First-principles data

- Ga₄NP₂As [#25], with the lattice vectors of Al₄NP₂As: vdW-DF2 (remark: doubtful: the gap is so narrow that the bands may be crossed or inverted) calculated E_gap 0.0 eV
- BiZrTi [#139]: r2SCAN wavenumber of the lowest-lying optical phonon at the Brillouin zone centre (negative if imaginary) 62.95 cm-1
- Al₃ScN₄ [#160], +1.5% biaxial strain parallel to (0001): LDA (VWN) calculated minimum direct band gap 3.159 eV
- Mg3CdO4 [Pmm2]: TASK CBM effective mass 0.38 mₑ
- TaZrSi4 [Cm]: MS2 electronic density of states near the Fermi level (within about 0.2 eV) 0.451 states/eV per atom
- Ra2YMoO6 [Fm-3m], -1.5% biaxial strain in the (001) plane: PBEsol mean atomic volume 15 Å3/atom
- LiSbS [#12], under 3 GPa pressure: HSE06 (remark: without LO-TO splitting) highest optical phonon frequency at Γ 434 cm-1
- Cu₂MgGeSe₄ [#121]: HSE06 calculated minimum direct band gap 1.307 eV, hole eff. mass (directional harmonic avg.) 0.349 mₑ
- trititanium tetranitride (Ti₃N₄) [#166]: r2SCAN+SOC mean atomic volume 10 Å3/atom
- CsIn2ClBr2 [I4/mmm]: HSE06 formation energy -1.2 eV atom⁻¹
- Zn4SnTe5 [I4/mmm]: r2SCAN mass density 6.686 g cm⁻³, mean nearest-neighbour (NN) spacing 2.834 angstrom, lattice parameter a 4.156 angstrom, c-axis lattice parameter 29.29 angstrom, ⟨d⟩ from the Zn site to its 6 NNs 2.925 angstrom
- Na₂Cs₂OIBr [#107]: HSE06 mean atomic volume 34 Å3/atom
- cubic tantalum monocarbide: HSE12s mean atomic volume 11 Å3/atom [experiment: volume 11.04 Å³/atom (diffraction)]
- Sn₂CdBeAs₄ [#82]: TPSSh calculated minimum direct band gap 0.689 eV
- AlInCl₆ [#5], +1% biaxial strain parallel to (001): rVV10 (remark: without LO-TO splitting) highest optical phonon frequency at Γ 344 cm-1
- Na2Pt3Se4 [Fmmm]: r2SCAN formation energy -0.6 eV atom⁻¹
- Al5P4As [Imm2]: HSE06 calculated minimum direct band gap 2.131 eV
- potassium diiodoaurate(I) (KAuI₂) [#194]: PBEsol formation energy -0.8 eV atom⁻¹
- NiCo₂Fe₆Si₃ [#44]: r2SCAN net spin moment 1.3 μ_B/atom
- Zn5Se4Te [R3m]: PBEsol formation energy -0.6 eV atom⁻¹
- magnesium hexafluorogermanate (MgGeF₆) [#225]: r2SCAN wavenumber of the lowest-lying optical phonon at the Brillouin zone centre (negative if imaginary) -59.88 cm-1, average high-frequency dielectric constant 1.877, long-wavelength index of refraction (isotropic average) 1.370, optical birefringence (extraordinary minus ordinary) 0.000
- Ba2AlNbO6 [Fm-3m]: r2SCAN mean atomic volume 13 Å3/atom
- ZnPb₃S₂Se₂ [#160]: SevenNet-0 (machine-learned potential) mean atomic volume 27 Å3/atom
- IrAgS₂ [#166]: LMBJ hole eff. mass (directional harmonic avg.) 0.770 mₑ
- AlGaN₂ [#31], -3% biaxial strain parallel to (001): PBEsol mean atomic volume 10 Å3/atom
- magnesium carbodiimide (MgCN₂) [#194], -3.6% axial strain in the [1-100] direction: HSE06 mean transverse strain ε_trans 0.732 %
- Au₂Nb [#139]: BLYP electronic density of states near the Fermi level (within about 0.2 eV) 0.719 states/eV per atom, Fermi velocity averaged over the Fermi surface 5.992 10⁵ m/s
- Y2Se2Te [P-3m1], on the lattice of Y2S2Te: DD-PBE0 calculated minimum direct band gap 2.020 eV
- MgSr₃N [#221]: r2SCAN electronic density of states near the Fermi level (within about 0.2 eV) 0.713 states/eV per atom, directionally averaged bare plasma frequency 3.065 eV, ρ0λ averaged over transport directions 23.66 10⁻¹⁶ Ω m²
- Sn3SSeTe [I4mm]: r2SCAN+SOC mean atomic volume 29 Å3/atom
- Rh₂CoTa [#123]: MACE-MPA-0 (machine-learned potential) wavenumber of the lowest-lying optical phonon at the Brillouin zone centre (negative if imaginary) 109.8 cm-1
- kagome iron monogermanide: MACE-MPA-0 (machine-learned potential) (remark: without LO-TO splitting) highest optical phonon frequency at Γ 324 cm-1 [experiment: FeGe (cubic B20, P213): highest zone-centre phonon 290 cm⁻¹ (single crystal, far-infrared reflectivity)]